Simulation summary

With r²SCAN+D3(BJ), we obtain for rhombohedral ordered Sr0.5Ba0.5Br (No. 166) (remark: doubtful: it includes the strain energy of another functional's geometry) a heat of formation of -1.84 eV per atom.

Measurements on unstrained Cu2ZnGeS4 (I-4) find a = 5.342, c = 10.51 Å (X-ray diffraction). Measurements on unstrained Cu2ZnGeS4 (wurtz-stannite, Pmn21) find a density of 4.346 g/cm³ (300 K, X-ray). Calculations on kesterite-type copper zinc germanium sulfide (-3% (110) biaxial strain) with hybrid DFT (HSE06) yield a lattice parameter c of 10.24 Å, a calculated density of 4.476 g cm⁻³, an average nearest-neighbor distance of 2.248 Å, a shortest Zn–X distance (X in the first shell) of 2.308 Å, a largest Zn–ligand distance in the first coordination shell of 2.320 Å and a lattice strain perpendicular to the (110) planes of 2.428 %.

With DFT (r2SCAN), we obtain for cubic K2HfTeO6 (No. 225) a volume of 12.8 A^3/atom.

Calculations on orthorhombic LaYAg2 (No. 38) with GAM (remark: doubtful: it relaxed to a cell whose proportions differ from the given one's by over 8%) yield a N(E) within ~0.2 eV of E_F of 1.318 states/eV per atom and an average Fermi velocity of 1.856 10⁵ m/s.

Calculations on monoclinic TaTiSi4 (No. 12) (fixed ZrTiSi4 cell) with DFT (r2SCAN) yield an average nearest-neighbor distance of 2.686 Å and an average Ta-site bond length (14 nearest neighbors) of 2.907 Å.

Calculations on anatase HfO2 (I41/amd) (at 6 GPa) with PET-OMAD-S (machine-learned potential) yield a minimum optical phonon frequency ω_min at the Γ point (imaginary modes negative) of 111.2 1/cm.

With DFT (PBEsol), we obtain for tetragonal LuY2Cu (No. 123) a B_0 of 53 GPa.

Calculations on hexagonal barium disilicide (BaSi2) (No. 191) (-2% (11-20) biaxial strain) with hybrid DFT (HSE06) yield a N(E) within ~0.2 eV of E_F of 0.496 states/eV per atom, an average Fermi velocity of 6.652 10⁵ m/s, a ΔE vs. the undeformed cell of 3.138 meV atom⁻¹ and a mean biaxial stress (tension positive) of -1.777 GPa.

Calculations on tetragonal ZrTiRh (No. 129) with DFT (PBEsol) (remark: without LO-TO splitting) yield a top zone-centre optical mode of 297 1/cm.

Calculations on orthorhombic V2Ni2PtPd (No. 25) (-1% (100) biaxial strain) with DFT (PBEsol) yield a N(E) within ~0.2 eV of E_F of 0.838 states/eV per atom, a ΔE vs. the undeformed cell of 3.385 meV atom⁻¹ and a mean biaxial stress (tension positive) of -4.331 GPa.

With hybrid DFT (HSE06), we obtain for stannite Cu2ZnSiTe4 (No. 121) (remark: doubtful: it includes the strain energy of another functional's geometry) a heat of formation of -0.31 eV per atom.

With DFT (r2SCAN), we obtain for tetragonal SrYAl4 (No. 119) a heat of formation of -0.32 eV per atom.